Computed values

PBE run on MnNiTi2O6 (R3, rhombohedral), shear strain of +1.12% between the [11-20] and [0001] directions finished: net magnetization = 0.30 μB per atom
r²SCAN run on Co3Cu4Pt (P3m1, trigonal) finished: N(E) within ~0.2 eV of EF = 0.463 states/eV per atom, spin polarisation in the vicinity of the Fermi level = -39.74 %, maximum spin magnetic moment on a single atom = 2.027 Bohr magnetons
LDA run on beta-iron monoboride (Pnma, orthorhombic), opposite spins on successive (010) layers finished: calculated bandgap = 0.00 eV [observed: FeB (Pnma): band gap = 0 eV (a metal, no gap)]
PBE run on ZrTi3NbN5 (I4mm, tetragonal) finished: crystallographic density Dx = 6.341 g/cm3, ⟨dNN⟩ = 2.118 Å, lattice parameter a = 3.093 Å, unit-cell parameter c = 21.78 Å, ⟨dNN⟩ (Nb site, 6-fold coordination) = 2.209 Å
PBEsol run on W3MoO12 (I4mm, tetragonal), ε_biax = -0.5% in the (001) plane finished: (001) out-of-plane strain = 0.462 %
GW (G0W0@PBE) run on InAlP2 (P-4m2, tetragonal), ε_biax = -1% in the (001) plane finished: calculated bandgap = 2.05 eV [observed: Al0.5In0.5P (alloy, F-43m): smallest direct gap = 2.61 eV (film, 6e+17 carriers per cm³, p-type cladding layer in laser structure, photoreflectance)]
PBE run on RbTi2CP (P4mm) (remark: doubtful: it includes the strain energy of another functional's geometry) finished: formation energy from the elements = -0.44 eV per atom
PBE+D3(BJ) run on TiF2Br2 (Cmmm, orthorhombic), (010) in-plane biaxial strain of +1.6%, no out-of-plane cell relaxation finished: energy difference ΔE with respect to the unstrained lattice = 4.986 meV atom⁻¹, mean biaxial stress (tension positive) = 2.170 GPa
PBE+D3(BJ) run on HgClI (P-4m2, tetragonal), shear strain of +4.5% between the [100] and [001] directions finished: energy difference ΔE with respect to the unstrained lattice = 0.680 meV atom⁻¹, shear component of the stress tensor = 0.180 GPa
HSEsol run on Ge2Sc2Te5 (P-3m1) finished: calculated smallest direct gap = 1.115 eV
LDA run on ZrTiTe4, 2D sheet, in-plane strain: -1.2%, biaxial finished: calculated bandgap = 0.00 eV
r²SCAN run on Mg4SeTe3 (P-4m2, tetragonal) finished: mean atomic volume = 31.7 Å3/atom
mBJ run on Be2LuN2Cl (P-6m2, hexagonal) (remark: doubtful) finished: hole effective mass (harmonic mean over directions) = 1.169 m_0
PBE+U run on Gd3Cu8Pb4 (P63mc) finished: lattice parameter a = 9.332 Å, unit-cell parameter c = 7.801 Å
PET-OMat-S (machine-learned potential) run on copper indium selenide (R3m, rhombohedral), uniaxially strained by -2% along [11-20] finished: mean atomic volume = 25.1 Å3/atom [observed: unstrained CuInSe2 (I-42d): volume = 24.29 Å³/atom (diffraction)]
r²SCAN run on InGaN2 (Cm, monoclinic) finished: softest optical mode frequency at q = 0 (negative if unstable) = 90.56 cm^-1